How well do first-principles methods describe NdAsO4 (I41/a)?

Lattice constant a
- lab: 5.105 Å (X-ray diffraction)
- calculated, PBEsol: 5.102 Å

Lattice constant c
- lab: 11.603 Å (X-ray diffraction)
- calculated, PBEsol: 11.43 Å